Computed values

Compound, Space group, Case, Functional, Remark, Result, measured
monoclinic Zr3WGe3Si5, P2, applied [010]–[100] shear of +6.75%, revPBE, -, density of states within about 0.4 eV of the Fermi level 0.291 states/eV per atom, -
orthorhombic ZrMoSi4, Cmme, -, PBEsol, -, density of states within about 0.4 eV of the Fermi level 0.289 states/eV per atom, -
trigonal HfZrTiN3, P3m1, +0.8% biaxial strain parallel to (0001), LDA, -, "density of states within about 0.4 eV of the Fermi level 0.338 states/eV per atom; energy relative to the unstrained cell 2.126 meV/atom; mean in-plane stress, positive in tension 4.114 GPa", -
tetragonal ZrNbCN, P4mm, "+3% equibiaxial strain in (001), other strain components zero", PBE, -, "density of states within about 0.4 eV of the Fermi level 0.415 states/eV per atom; energy relative to the unstrained cell 41.07 meV/atom; mean in-plane stress, positive in tension 17.18 GPa", -
trigonal ordered W0.5Mo0.5Al5, P312, "under uniaxial strain of +2% in the [11-20] direction, other dimensions fixed", PBEsol, -, "density of states within about 0.4 eV of the Fermi level 0.198 states/eV per atom; energy relative to the unstrained cell 4.319 meV/atom; uniaxial stress, positive in tension 4.578 GPa", -
tetragonal Sr2HfRuO6, P4/mbm, +2% biaxial strain parallel to (001), r²SCAN, -, "density of states within about 0.4 eV of the Fermi level 0.420 states/eV per atom; energy relative to the unstrained cell 10.21 meV/atom; mean in-plane stress, positive in tension 6.274 GPa", -
PdCo4Si10, I4/mmm, -, PBE, -, density of states within about 0.4 eV of the Fermi level 0.294 states/eV per atom, -
ferberite (FeWO4), P2/c, spins ferromagnetic, PBEsol, -, density of states within about 0.4 eV of the Fermi level 0.467 states/eV per atom; spin polarisation near the Fermi level -99.58 %; largest spin moment on one atom 3.542 μB, "FeWO4 (P2/c): ordered moment 4.75 μB (for Fe, 30 K, neutron powder diffraction)"
tetragonal AuAg9In2, P4/mmm, -, r²SCAN, doubtful, density of states within about 0.4 eV of the Fermi level 0.237 states/eV per atom, -
orthorhombic MnCoNi2, Pmmm, "+1.5% equibiaxial strain in (010), other strain components zero", PBEsol, -, "density of states within about 0.4 eV of the Fermi level 1.274 states/eV per atom; largest spin moment on one atom 2.974 μB; mean in-plane stress, positive in tension 5.862 GPa", -
cubic chromium disulfide, Fd-3m, -1.5% biaxial strain parallel to (001), PBEsol, -, "density of states within about 0.4 eV of the Fermi level 0.685 states/eV per atom; spin polarisation near the Fermi level 74.97 %; largest spin moment on one atom 2.203 μB; energy relative to the unstrained cell 2.493 meV/atom; mean in-plane stress, positive in tension -1.486 GPa", -
monoclinic NbWTi2O8, Pm, -, RPBE, -, density of states within about 0.4 eV of the Fermi level 0.426 states/eV per atom, -